Simulation summary

Li3UO4 (P2/c); PBEsol0; computed band gap Eg 3.94 eV
Al8Cu (I4/mmm, No. 139); HSEsol; computed band gap Eg 0.00 eV
C6H4F8N2O6 (P-1, No. 2), at 1 GPa; rVV10; computed band gap Eg 4.14 eV
antimony sesquioxide (Sb2O3) (Cmcm, No. 63); HSE06@PBE; computed band gap Eg 2.19 eV; vs lab value: Sb2O3 (phase not stated): band gap = 4.2 eV
SnHf4SSe9 (Cm, No. 8); HSE06+D3; computed band gap Eg 0.99 eV
Zn2PbK2S4 (C2/m, No. 12); hybrid DFT (HSE06); computed band gap Eg 2.34 eV
Al4PtIr3 (P2/m, No. 10); rSCAN; computed band gap Eg 0.00 eV
molybdenum diarsenide (MoAs2) (Cmc21, No. 36), +1% (001) biaxial strain; DFT (PBEsol); computed band gap Eg 0.00 eV; vs lab value: unstrained MoAs2 (C2/m): band gap = 0 eV (a metal, no gap)
RuGe (C2/m, No. 12), -1% strain applied along the [001] axis; optPBE-vdW; computed band gap Eg 0.00 eV; vs lab value: unstrained RuGe (B20 cubic, P213): band gap = 0.15 eV (ceramic, electrical resistivity)
caesium hexafluoroosmate(V) (CsOsF6) (R-3m, No. 166); mTASK; computed band gap Eg 2.86 eV
In3AgSb3 (I4mm, No. 107), at 6 GPa; DFT (r2SCAN); computed band gap Eg 0.00 eV
IrCu7 (P4/mmm); vdW-DF-C09; computed band gap Eg 0.00 eV
Cd3Be3SeTe5 (P3m1, No. 156), at the lattice parameters of Be3Zn3SeTe5; DFT (PBEsol); computed band gap Eg 0.87 eV
TaGaPb4O8 (Cmmm, No. 65); hybrid DFT (HSE06); computed band gap Eg 2.67 eV
Sr3Ca5Ni2S12 (R32), -2.4% biaxial strain in the (11-20) plane; DFT (r2SCAN); computed band gap Eg 0.41 eV
orthorhombic diantimony trisulfide, +0.75% strain applied along the [001] axis; r²SCAN+rVV10; computed band gap Eg 1.46 eV; vs lab value: unstrained Sb2S3 (Pnma): band gap = 1.78 eV (298 K, direct)
Ga2Al3AsSb4 (Cm); hybrid DFT (HSE06); computed band gap Eg 1.13 eV
HfZrCSi (R3m); TPSS; computed band gap Eg 0.00 eV
Ge3H10Cl2N2O4 (P-1); HSE06+D3(BJ); computed band gap Eg 5.71 eV
Sn2GeSeTe2 (P3m1, No. 156), -3% (0001) biaxial strain; HSE12s; computed band gap Eg 0.00 eV
SbSO (I4/mmm, No. 139); optB86b-vdW; computed band gap Eg 0.00 eV
CuNiRhRu (Cmm2, No. 35); hybrid DFT (HSE06); computed band gap Eg 0.00 eV
Sn4PdRhBa2 (Amm2, No. 38); TPSS; computed band gap Eg 0.00 eV
Al2GaLuO6 (P4/mmm, No. 123); hybrid DFT (HSE06); computed band gap Eg 0.00 eV
Al3Cu2Pd (P4/mmm, No. 123), -1.6% (001) biaxial strain; HSE12; computed band gap Eg 0.00 eV
Zr4NbC4 (I4/m); HSE12s; computed band gap Eg 0.00 eV
C16H11BrO (P21/c, No. 14), at 0.5 GPa; r²SCAN+D3(BJ); computed band gap Eg 1.98 eV
Au2V (Cmcm, No. 63), (001) plane strained biaxially by -1.5%, remaining dimensions unchanged; hybrid DFT (HSE06); computed band gap Eg 0.00 eV
W6Mo2Nb2Ta (Cm, No. 8), -3% (100) biaxial strain; hybrid DFT (HSE06); computed band gap Eg 0.00 eV
In2LiAsS2 (I-4m2, No. 119); DFT (LDA); computed band gap Eg 0.63 eV
C11H7N (P21, No. 4), at 6 GPa; non-SCC DFTB+LJ (tight binding); computed band gap Eg 3.09 eV
Sn2Mg3Se2Te3 (C2/m, No. 12); hybrid DFT (HSE06); computed band gap Eg 0.41 eV